Simulation summary

## As2SSe2 in C2/m, No. 12
rMS-RPBEl results
directionally averaged hole effective mass (harmonic mean): 0.442 m0
50th-percentile optical transition energy: 3.038 eV

## C2H2N6O4 in P2_1/c, No. 14, at 1.5 GPa
r2SCAN+D3(BJ) results
length of lattice vector a: 8.640 angstrom
length of lattice vector b: 7.577 angstrom
unit cell dimension c: 9.647 angstrom
theoretical density: 2.057 g/cm³
mean nearest-neighbour distance: 1.220 angstrom
min. C–1NN distance: 1.084 angstrom
experiment: C2H2N6O4 (P21/c): a = 9.213, b = 7.761, c = 10.18 Å (single crystal, 293 K, single-crystal X-ray diffraction, on the paper's own axes)

## AlHfN in P4/nmm, No. 129
DFT-PBEsol results
lowest q = 0 optical phonon frequency ν_opt (minus sign if imaginary): 116.5 cm^-1

## famatinite-type Cu3AsSe4, ε_biax = +1% in the (110) plane
DFT-r2SCAN results
mean atomic volume: 22 Å³/atom

## Ta2HgO6 in P4_2/mnm, No. 136
N12-SX results
mean atomic volume: 13 Å³/atom

## Co3Ni5Ge4 in P3m1
DFT (LDA) results
density of states N(E) averaged over approximately EF ± 0.4 eV: 0.777 states/eV per atom

## Ti2Se in P6_3/mmc, No. 194, lattice parameters set to Hf2Se values
HSEsol results
density of states N(E) averaged over approximately EF ± 0.2 eV: 0.554 states/eV per atom

## C2N4O4Te3 in C2/c
HSE06+D3(BJ) results
calculated Eg^dir: 1.161 eV

## CdAg2SiSe2Te2 in Fmm2, No. 42, ε_biax = -1% in the (001) plane
DFT-r2SCAN results
mean atomic volume: 28 Å³/atom

## NbFe3Te4 in P-43m
DFT-r2SCAN results
magnetization M: 1.1 μ_B/atom

## Ag3Ca3As2Sb in P-62m, No. 189
DFT-HSE06 results
remark: doubtful: it includes the strain energy of another functional's geometry
formation energy: -0.9 eV atom⁻¹

## CrPt5 in P4/mmm
DFT (LDA) results
magnetization M: 0.0 μ_B/atom

## NbTiAs in P4/nmm, No. 129
r2SCAN+SOC results
mean atomic volume: 16 Å³/atom

## Ni5PtCoPd3 in Pm, No. 6, ε_biax = +3% in the (001) plane
DFT-r2SCAN results
magnetization M: 0.7 μ_B/atom

## VSn in P6/mmm, +1% biaxial strain in the (10-10) plane
DFT-r2SCAN results
density of states N(E) averaged over approximately EF ± 0.2 eV: 0.770 states/eV per atom
energy relative to the unstrained structure: 2.825 meV per atom
avg. in-plane stress (+ = tension): 2.304 GPa

## Co2Pt2GeSi3 in Pm, No. 6
DFT-r2SCAN results
min. Si–1NN distance: 2.265 angstrom
distance from Si to its farthest first-shell neighbor: 2.763 angstrom